First-principles data

WMoO6 in Pmc21, sheet, 2 layers | PBE0@PBE | calculated minimum direct energy gap: 3.869 eV
WSSe in Cm, sheet, 2 layers | rev-vdW-DF2 | calculated minimum direct energy gap: 1.651 eV; vs measured: WSSe (alloy, P63/mmc): optical gap 1.77 eV (1 layer, micro-photoluminescence peak)
yttrium scandium indium nitride (YSc2InN4) in I-4m2, (100)-oriented surface, 11.6 Å film | revTPSS | calculated minimum direct energy gap: 1.105 eV
Cd3S2Se in Imm2, (010) surface, 12.6 Å film | DFT-HSE06 | calculated minimum direct energy gap: 2.228 eV
ZrTiO4 in P2/c | DFT-HSE06 | calculated minimum direct energy gap: 4.410 eV; vs measured: ZrTiO4 (alloy, Pbcn): band gap 3.65 eV (diffuse reflectance at room temperature)
lithium strontium nitride (Li4SrN2) in I4_1/amd | HSE06+D3(BJ) | calculated minimum direct energy gap: 2.167 eV
ceria (CeO2) in Fm-3m | HSEsol | calculated minimum direct energy gap: 3.558 eV; vs measured: smallest direct gap 3.37 eV (fluorite, powder, diffuse reflectance)
cadmium selenide (CdSe), film, in (110) orientation,, about 9 Å thick, with S for the outermost Se | HSE06@PBE | calculated minimum direct energy gap: 2.071 eV
CaCN2 in R-3m, (11-20)-oriented surface, 3.7 Å film | DFT-r2SCAN | calculated minimum direct energy gap: 3.999 eV
lead tin oxide (PbSnO2) in R3m | DFT (LDA) | calculated minimum direct energy gap: 1.393 eV
skippenite (Bi2Se2Te) in R-3m, sheet, 3 layers | r2SCAN+D3(BJ) | calculated minimum direct energy gap: 1.056 eV; vs measured: bulk Bi2Se2Te (alloy, R-3m): band gap 0.25 eV (ARPES at 10-80 K)
Sb2Se3 in Pnma, 2D sheet, 1 layer | HSE06+D3(BJ) | calculated minimum direct energy gap: 1.367 eV; vs measured: bulk Sb2Se3 (orthorhombic, Pnma): smallest direct gap 1.17 eV (298 K)
4H-GaSe | PBE+D4 | calculated minimum direct energy gap: 0.752 eV; vs measured: GaSe (P63mc): band gap 3.5 eV (film, 1 layer, 77 K, scanning tunnelling spectroscopy)
In2AlPAs2 in Cm, (010) surface, 4.1 Å film | DFT-HSE06 | calculated minimum direct energy gap: 2.522 eV
2H-SiC | DFT-HSE06 | calculated minimum direct energy gap: 5.088 eV; vs measured: SiC (cubic, F-43m): smallest direct gap 6.0 eV (300 K)
HfSSe in P-3m1, 2D sheet, 2 layers | GLLB-SC | calculated minimum direct energy gap: 2.356 eV